With r2SCAN linear response, Monte Carlo, we obtain for SrVHO2 (space group P4/mmm) an AFM transition temperature T_N from linear-response Jij of 465 K. When it is measured, the Néel temperature is 378 K.

With DFT (r2SCAN), we obtain for RbMo3Se3 (space group P63/m) a density ρ of 5.86 g cm⁻³, an energy above the convex hull of competing phases of -83 meV per atom and a cohesive energy of 4.46 eV atom⁻¹.

Calculations on Na2Cu(SO4)2·2H2O (space group P21/c) with DFT (r2SCAN) (remark: the magnetic order is undecided) yield a net magnetization of 0.05 μB/atom.

With DFT-PBE, we obtain for K2NbVF6 (space group Fm-3m) an average volume per atom of 15.7 Å^3/atom.

Calculations on NaCaP (space group P4/nmm) with DFT-PBE yield a net magnetization of 0.00 μB/atom.

With DFT (r2SCAN), we obtain for CaYTi2O6 (space group R3) (non-spin-polarized) a theoretical bandgap of 0.00 eV.

With DFT (r2SCAN), we obtain for NaLi2PO4 (space group Cmc21) an average volume per atom of 10.2 Å^3/atom. Measurements on NaLi2PO4 (Pnma) find a volume of 10.57 Å³/atom (diffraction).

Calculations on MoFeB (space group Pnma) with DFT (r2SCAN) yield a density ρ of 8.57 g cm⁻³, an energy above the convex hull of competing phases of 44 meV per atom, a cohesive energy of 5.83 eV atom⁻¹ and a Fermi-level density of states of 0.50 per eV per atom.

With DFT (r2SCAN), we obtain for Ba2AlRuO6 (space group R-3m) a highest magnetic moment on any atom of 1.38 μB, a μ_0M_s of 0.00 T and an energy advantage of parallel spin alignment over the best alternative arrangement of -124 meV per magnetic atom.

With DFT (r2SCAN), we obtain for KNbWO6 (space group Ima2) a density ρ of 4.81 g cm⁻³, an energy above the convex hull of competing phases of -6 meV per atom and a cohesive energy of 6.19 eV atom⁻¹.

Calculations on As2Cl4 (space group P-1) with r2SCAN+D4 yield a density ρ of 2.73 g cm⁻³ and an energy above the convex hull of competing phases of 54 meV per atom.

Calculations on CuGaO(PO4) (space group C2/c) with r2SCANh yield a theoretical bandgap of 3.18 eV.

With an optimally tuned hybrid (PBE-based, with a spin-orbit correction), we obtain for CsTaN2 (space group I-42d) a theoretical lowest direct band gap minus fundamental band gap from the optimally tuned hybrid of 0.08 eV.

Calculations on SrNiZn (space group C2/m) with DFT (r2SCAN) yield a density ρ of 5.45 g cm⁻³, a cohesive energy of 2.78 eV atom⁻¹ and a Fermi-level density of states of 0.61 per eV per atom.

With DFT (r2SCAN), we obtain for CaAl2O(BO3)2 (space group R-3c) a density ρ of 2.41 g cm⁻³, an energy above the convex hull of competing phases of 20 meV per atom and a cohesive energy of 6.53 eV atom⁻¹.

With DFT (r2SCAN), we obtain for Sr2NiIrO6 (space group I4/m) a highest magnetic moment on any atom of 1.65 μB, a μ_0M_s of 0.00 T and an energy advantage of parallel spin alignment over the best alternative arrangement of -16 meV per magnetic atom.

With DFT (r2SCAN), we obtain for CeNi2GeP (space group I4mm) a density ρ of 7.75 g cm⁻³, an energy above the convex hull of competing phases of 50 meV per atom, a cohesive energy of 5.00 eV atom⁻¹ and a Fermi-level density of states of 0.66 per eV per atom.

Calculations on NaCdAs (space group Pnma) with hybrid DFT (HSE06) yield a theoretical minimum vertical gap between the valence and conduction bands of 0.23 eV.

With HSEsol, we obtain for thiogallate-type CdAl2Se4 a theoretical bandgap of 3.07 eV. Experimentally, it has an optical gap of 2.95 eV (assuming a direct transition, at room temperature, by optical transmittance and reflectance, on a single crystal).

With DFT (r2SCAN), we obtain for Ti7N3 (space group R3m) a formation energy of -1.25 eV atom⁻¹.

Calculations on WMo4B3 (space group I4/mcm) with DFT-PBE yield a density ρ of 10.46 g cm⁻³, an energy above the convex hull of competing phases of 45 meV per atom, a cohesive energy of 6.89 eV atom⁻¹ and a Fermi-level density of states of 0.50 per eV per atom.

Calculations on NaAgF3 (space group Cc) with DFT (r2SCAN) yield an average volume per atom of 14.4 Å^3/atom.

Calculations on Mn2NiGe (space group P4/mmm) with DFT (r2SCAN) yield a formation energy of -0.23 eV atom⁻¹.

Calculations on Fe3Cr5S12 (space group P1) with DFT (r2SCAN) yield a density ρ of 3.71 g cm⁻³, an energy above the convex hull of competing phases of 39 meV per atom and a cohesive energy of 4.17 eV atom⁻¹.

Calculations on NaTa2W3H5 (space group P4/mmm) with DFT (r2SCAN) yield an average volume per atom of 10.7 Å^3/atom.

Calculations on Lu2Cu3Al (space group P63/mmc) with DFT (r2SCAN) yield a formation energy of -0.36 eV atom⁻¹.

Calculations on Lu2SbSe2I5 (space group Pm) with rev-vdW-DF2 yield a density ρ of 5.44 g cm⁻³ and an energy above the convex hull of competing phases of 102 meV per atom.

Calculations on NaTa(BO3)2 (space group R-3) with DFT (r2SCAN) yield a theoretical bandgap of 4.53 eV.

With DFT (r2SCAN), we obtain for BOBr (space group I4/m) a density ρ of 2.72 g cm⁻³ and a cohesive energy of 5.07 eV atom⁻¹.

Calculations on KPS3 (space group R3m) with DD-r2SCANH yield a smallest vertical gap relative to the band gap Eg, both from DD-r2SCANH of 0.00 eV.

With PBE linear response, we obtain for Fe2IrSi (space group F-43m) (transition: Curie) a Weiss constant θ from linear-response Jij of 1129 K, an energy width of the spin-wave dispersion from a linear-response (LR) calculation of 600 meV and a spin-wave stiffness D from linear response of 544 meV Å².

With DD-r2SCANH with spin-orbit coupling, we obtain for BaMgF4 (space group Cmc21) a theoretical bandgap of 12.51 eV. Measurements on it find an optical gap of 9.5 eV (absorption onset from transmission and excitation spectra).